Simulation summary

SrCd (Pm-3m)
functional: PBE
atomic volume: 33.9 Å^3/atom
lab value: volume 32.07 Å³/atom (diffraction)

Sc₂FeO₃S (#187), alternating spin-up and spin-down (0001) planes
functional: PBEsol
atomic volume: 14.3 Å^3/atom

B2 CoFe (Pm-3m), at 10 GPa
functional: PBEsol
atomic volume: 10.7 Å^3/atom
lab value: CoFe (Pm-3m) at ambient pressure: volume 11.66 Å³/atom (diffraction)

Pb₂TeS (#115)
functional: PET-OMat-S (machine-learned potential)
atomic volume: 42.2 Å^3/atom

In₂GaAlN₄ (#156), P3m1 site ordering, fraction of unlike pairs = 20%
functional: GFN1-xTB (tight binding)
atomic volume: 14.9 Å^3/atom

wurtzite-derived MgGeN₂, biaxial ε∥ = -1%, (001) plane
functional: PET-OMat-S+D3(BJ) (machine-learned potential)
atomic volume: 11.6 Å^3/atom

Pb₃HgS₄ (#166)
functional: PET-OMat-S (machine-learned potential)
atomic volume: 25.6 Å^3/atom

LaFeNi₄ (#187)
functional: PBEsol
atomic volume: 13.9 Å^3/atom

Ti3Nb2N5 (R-3m)
functional: LDA
atomic volume: 9.6 Å^3/atom

WVS4 (P-6m2)
functional: PBE+D3(BJ)
atomic volume: 17.0 Å^3/atom

WMoTe₄ (#187), under an applied pressure of 3 GPa
functional: rev-vdW-DF2
atomic volume: 23.9 Å^3/atom

Sr₄ScNbO₈ (#12), uniaxial strain ε = +1% along [010]
functional: PET-OMAD-S (machine-learned potential)
atomic volume: 14.5 Å^3/atom

WCu (#221)
functional: EAM (force field)
atomic volume: 14.0 Å^3/atom

ZrSi₅C₄Ge₂ (#146)
functional: PBEsol
atomic volume: 14.0 Å^3/atom

Al₄SbAs₃ (#215)
functional: GFN1-xTB (tight binding)
atomic volume: 22.6 Å^3/atom

LuSi₂NbO₈ (#119), biaxial ε∥ = +2.4%, (100) plane
functional: PBEsol
atomic volume: 11.1 Å^3/atom